Computed values

AK13 gives Mg4ZnO5 (Immm) a mean clamped-ion dielectric constant of 3.077 and a mean long-wavelength refractive index of 1.754.
LDA predicts that LaPbO2Br (I4mm) has a mean clamped-ion dielectric constant of 4.969, a mean long-wavelength refractive index of 2.229 and a birefringence (n$_{e}$ − n$_{o}$) of -0.107.
PBEsol predicts that Cs4BeAs2 (R-3m) (remark: doubtful) has a mean clamped-ion dielectric constant of 5.252 and a mean long-wavelength refractive index of 2.292.
PBEsol gives Rb2PdSe2 (Immm) (remark: doubtful) a mean clamped-ion dielectric constant of 6.459 and a mean long-wavelength refractive index of 2.541.
PBEsol predicts that CdMg3ZnS2Te3 (Cm) (-2.4% biaxial strain in the (001) plane) (remark: doubtful) has a mean clamped-ion dielectric constant of 6.244 and a mean long-wavelength refractive index of 2.499.
PBEsol predicts that Sr4Br3Cl5 (Pm) has a mean clamped-ion dielectric constant of 3.000 and a mean long-wavelength refractive index of 1.732.
HLE16 gives Cu$_{2}$CaSiSe$_{4}$ (I-42m) a mean clamped-ion dielectric constant of 5.472 and a mean long-wavelength refractive index of 2.339.
In experiments on KIO3 (P1), the refractive index is 1.8329 (single crystal, at 589.3 nm, middle principal value). PBEsol gives KIO$_{3}$ (Pmn2$_{1}$) a mean clamped-ion dielectric constant of 4.129 and a mean long-wavelength refractive index of 2.032.
r2SCAN predicts that AgCd2InS4 (I-42m) (-3% biaxial strain in the (001) plane) (remark: doubtful) has a mean clamped-ion dielectric constant of 6.049 and a mean long-wavelength refractive index of 2.459.
r2SCAN+D3(BJ)-ATM predicts that Sb2O2S (Pnnm) has a mean clamped-ion dielectric constant of 10.05 and a mean long-wavelength refractive index of 3.170.
PBEsol predicts that BiAsOS$_{2}$ (Ima2) (remark: doubtful) has a mean clamped-ion dielectric constant of 18.93 and a mean long-wavelength refractive index of 4.350.
r2SCAN predicts that Mg2CdZnTe2Se2 (Pmm2) has a mean clamped-ion dielectric constant of 5.757 and a mean long-wavelength refractive index of 2.399.
PBEsol predicts that ordered K$_{0.5}$Rb$_{1.5}$PdO$_{2}$ (Cm) has a mean clamped-ion dielectric constant of 4.563 and a mean long-wavelength refractive index of 2.136.
r2SCAN gives spinel Al$_{2}$CdO$_{4}$ (Fd-3m) a mean clamped-ion dielectric constant of 3.441, a mean long-wavelength refractive index of 1.855 and a birefringence (n$_{e}$ − n$_{o}$) of 0.000.
PBEsol predicts that RbMgAuSe2 (P2/c) (on the lattice of KMgAuSe2) has a mean clamped-ion dielectric constant of 5.393 and a mean long-wavelength refractive index of 2.322.
r2SCAN predicts that K$_{3}$Cd$_{2}$Cl$_{7}$ (potassium cadmium chloride) (I4/mmm) has a mean clamped-ion dielectric constant of 2.750, a mean long-wavelength refractive index of 1.658 and a birefringence (n$_{e}$ − n$_{o}$) of -0.017.
PBEsol gives ordered AgBS$_{0.5}$TeSe$_{0.5}$ (C2) (remark: doubtful) a mean clamped-ion dielectric constant of 10.90 and a mean long-wavelength refractive index of 3.302.
PBEsol predicts that SnZn$_{4}$Se$_{5}$ (tin zinc selenide) (Imm2) (-0.5% (001) biaxial strain) (remark: doubtful) has a mean clamped-ion dielectric constant of 8.661 and a mean long-wavelength refractive index of 2.943.
PBEsol predicts that ordered Na$_{2}$Se$_{0.25}$S$_{0.75}$ (Pm-3m) has a mean clamped-ion dielectric constant of 3.659, a lattice thermal conductivity at 300 K, averaged over x, y and z of 3.528 W m⁻¹ K⁻¹, a Tr(κ$_{L}$)/3 at 300 K with zero isotopic mass variance of 3.546 W m⁻¹ K⁻¹, a mean long-wavelength refractive index of 1.913 and a birefringence (n$_{e}$ − n$_{o}$) of 0.000.
N12 predicts that ScGaAl2O6 (R3m) has a mean clamped-ion dielectric constant of 3.752, a mean long-wavelength refractive index of 1.937 and a birefringence (n$_{e}$ − n$_{o}$) of -0.071.
PBEsol gives MgLi$_{2}$TiSe$_{4}$ (magnesium lithium titanium selenide) (I-4) a mean clamped-ion dielectric constant of 5.519, a mean long-wavelength refractive index of 2.349 and a birefringence (n$_{e}$ − n$_{o}$) of 0.044.
r2SCAN+D3(BJ) gives Cs$_{3}$PS$_{3}$ (R3m) (ε_[1-100] = -1.5%, uniaxial) a mean clamped-ion dielectric constant of 3.710 and a mean long-wavelength refractive index of 1.926.
LDA predicts that CdKSbCl$_{6}$ (P312) (-3% (0001) biaxial strain) has a mean clamped-ion dielectric constant of 3.321, a mean long-wavelength refractive index of 1.822 and a birefringence (n$_{e}$ − n$_{o}$) of -0.197.
PBEsol gives ordered Cd$_{0.25}$Zn$_{0.75}$Se (Pm) (in the MgZn$_{3}$Se$_{4}$ lattice) (remark: doubtful) a mean clamped-ion dielectric constant of 7.375 and a mean long-wavelength refractive index of 2.716.
PBEsol gives AgRhGeS4 (Imma) (remark: doubtful) a mean clamped-ion dielectric constant of 12.97, a lattice thermal conductivity at 300 K, averaged over x, y and z of 6.399 W m⁻¹ K⁻¹, a Tr(κ$_{L}$)/3 at 300 K with zero isotopic mass variance of 6.469 W m⁻¹ K⁻¹ and a mean long-wavelength refractive index of 3.602.
PBEsol gives ordered Zn$_{2}$SbI$_{0.5}$Br$_{0.5}$ (I-4) (in the Zn$_{4}$As$_{2}$IBr lattice) (remark: doubtful) a mean clamped-ion dielectric constant of 9.360 and a mean long-wavelength refractive index of 3.059.
PBEsol predicts that CaPdBi$_{2}$O$_{6}$ (calcium palladium bismuth oxide) (R3) (remark: doubtful) has a mean clamped-ion dielectric constant of 7.712 and a mean long-wavelength refractive index of 2.777.
PBEsol predicts that Sc$_{4}$InAlN$_{6}$ (scandium indium aluminum nitride) (Amm2) (remark: doubtful) has a mean clamped-ion dielectric constant of 10.33 and a mean long-wavelength refractive index of 3.213.
r2SCAN predicts that La$_{2}$SnSe$_{4}$ (lanthanum tin selenide) (C2/m) has a mean clamped-ion dielectric constant of 8.009 and a mean long-wavelength refractive index of 2.830.
PBEsol+D3(BJ) gives SrCa$_{2}$As$_{2}$ (strontium calcium arsenide) (P-3m1) (-2.4% (0001) biaxial strain) a mean clamped-ion dielectric constant of 7.371, a mean long-wavelength refractive index of 2.715 and a birefringence (n$_{e}$ − n$_{o}$) of 0.083.
PBEsol predicts that Sr$_{2}$PtO$_{4}$ (strontium platinum oxide) (Cmmm) (remark: doubtful) has a mean clamped-ion dielectric constant of 4.317 and a mean long-wavelength refractive index of 2.078.
PBEsol predicts that ordered ZnSi$_{0.5}$Ge$_{0.5}$P$_{0.5}$As$_{1.5}$ (P1) (remark: doubtful) has a mean clamped-ion dielectric constant of 13.76 and a mean long-wavelength refractive index of 3.709.